| Formula | Symmetry | Case | Method | Remark | Result | expt. |
|---|---|---|---|---|---|---|
| CdHgSeS | Cc | - | WC | doubtful: it includes the strain energy of another functional's geometry | formation energy referenced to the I4̄2d phases of CdHgSe₂ and CdHgS₂ 2.605 meV atom⁻¹ | - |
| MgZrTa | Cmme | - | HSE06 | - | theoretical energy band gap 0.00 eV | - |
| Na₂InPb | F4̄3m | - | PET-OMAD-S (machine-learned potential) | - | formation energy -0.14 eV/atom | - |
| TaRuCo | P6₃/mmc | uniaxial [0001] strain of +3%, laterally clamped | HSE06 | - | theoretical energy band gap 0.00 eV | - |
| Mg₂Ta₂IBr₇ | Cm | - | r2SCAN+D3(BJ) | - | N(E) within ~0.4 eV of E_F 0.407 states/eV per atom | - |
| Ca₂SeF₂ | I4/mmm | - | LDA | - | formation energy -3.45 eV/atom | - |
| Cd₃Zn₂Se₄Te | Imm2 | - | PBEsol | - | incompressibility 53 GPa | - |
| Zn₄S₂SeTe | Amm2 | - | SevenNet-0+D3(BJ) (machine-learned potential) | - | modulus of rigidity (Hill average) 18.07 GPa; E_Hill 49.56 GPa; Voigt-Reuss-Hill Poisson ratio ν_VRH 0.371; longitudinal wave speed c_L in a polycrystal 4.225 km/s; isotropic aggregate V_S 1.914 km/s; θ_D^el 227.9 K | - |
| Li₄PbSb₂ | R3̄m | - | PBEsol+SOC | - | mean atomic volume 22.2 Å³/atom | - |
| stannite Cu₂ZnGeTe₄ | - | - | BEEF-vdW | without LO-TO splitting | maximum zone-center phonon frequency (no LO-TO splitting) 209 cm⁻¹ | - |
| SrCaFe4Ge4 | Cmmm | - | r2SCAN | - | N(E) within ~0.2 eV of E_F 0.431 states/eV per atom; spin polarization near E_F 5.23 %; highest spin moment of any atom 2.807 Bohr magnetons | - |
| TlCl | Cmcm | - | LDA | - | mean atomic volume 27.5 Å³/atom | TlCl (Pm-3m): volume 29.68 Å³/atom (diffraction) |
| Hg₇Se₂Te₅ | R3m | - | PET-MAD-S 1.6 (machine-learned potential) | - | lowest optical-branch frequency at the BZ center (negative for an imaginary mode) 10.03 cm⁻¹ | - |
| V₂CIn | P6₃/mmc | - | PET-OMat-S (machine-learned potential) | - | lowest optical-branch frequency at the BZ center (negative for an imaginary mode) 68.59 cm⁻¹ | - |
| zincblende AlN | - | under biaxial strain of +1% in the (001) plane | SevenNet-l3i5 (machine-learned potential) | - | mean atomic volume 10.7 Å³/atom | unstrained AlN (P63mc): volume 10.43 Å³/atom (diffraction) |
| PtNi₂Ge₃ | P4/mmm | - | BEEF-vdW | without LO-TO splitting | maximum zone-center phonon frequency (no LO-TO splitting) 176 cm⁻¹ | - |
| TaRh₂Al | P4/mmm | - | PBEsol | without LO-TO splitting | maximum zone-center phonon frequency (no LO-TO splitting) 339 cm⁻¹ | - |
| Ca₅Se₄Te | I4/m | - | SevenNet-l3i5 (machine-learned potential) | - | formation energy -1.93 eV/atom | - |
| Y₆Al₂CrN₃ | C2/m | - | PBEsol | not the ground state; doubtful: the cell and its end members may not have kept one structure | formation energy referenced to the R3̄m phases of Y₂CrN and Y₂AlN -12.56 meV atom⁻¹ | - |
| NaNiO₂ | P2₁/c | - | WC | - | formation energy -1.31 eV/atom | - |
| Sn₃SeS | Cmcm | - | PBEsol | without LO-TO splitting | maximum zone-center phonon frequency (no LO-TO splitting) 200 cm⁻¹ | - |
| KTlPb₂Br₆ | R3 | - | SOGGA | - | formation energy -1.13 eV/atom | - |
| NbPdAl | I4mm | - | r2SCAN+SOC | - | formation energy -0.61 eV/atom | - |
| Hf₂TiMnAl₃ | P6mm | uniaxial strain ε = -2% along [112̄0] | MACE-MPA-0 (machine-learned potential) | - | lowest optical-branch frequency at the BZ center (negative for an imaginary mode) 92.95 cm⁻¹ | - |